Simulation summary

Within AFQMC on cohesion (with the RPA's size correction), magnesium mercury oxide (MgHgO<sub>2</sub>) (R-3m) is found to have a cohesive energy by AFQMC of 3.61 eV per atom and a share of the cohesive energy that comes from correlation of 49.5 %.
trirutile Fe<sub>2</sub>O<sub>6</sub>Te was studied in r²SCAN+U, where its shear modulus equals 101 GPa and its Young's modulus equals 260 GPa.
Within r²SCAN, at 300 K with vibrations, Sc<sub>3</sub>Au<sub>4</sub>Zn<sub>2</sub> intermetallic (Amm2) is found to have a volume at 300 K with vibrations by r2SCAN of 18.62 Å³ per atom.
Mg<sub>5</sub>S<sub>4</sub>Se (C2/m) was studied in r2SCAN meta-GGA, where its density equals 3.00 g/cm³, its energy above competing phases equals 10 meV/atom and its cohesive energy equals 3.92 eV/atom.
lithium tin vanadium oxide (LiSnVO<sub>4</sub>) (Imma) was studied in r²SCAN+U+rVV10, where its magnetic moment equals 0.00 μB/atom.
Within r²SCAN+U, CuFNbO<sub>3</sub> (P-1) is found to have a formation energy of -2.38 eV/atom.
Within r2SCAN meta-GGA, Lu<sub>6</sub>Ni<sub>2</sub>Ga intermetallic (Immm) is found to have a density of 10.20 g/cm³, an energy above competing phases of -11 meV/atom, a cohesive energy of 4.63 eV/atom and a states at Fermi level of 0.70 per eV per atom.
In experiments on As2BaZn2 (tetragonal ThCr2Si2-type (beta), I4/mmm), the band gap is 0.23 eV (ceramic, four-probe dc conductivity). Within DD-r²SCANH with spin-orbit coupling, alpha-As<sub>2</sub>BaZn<sub>2</sub> is found to have a theoretical band gap of 0.79 eV.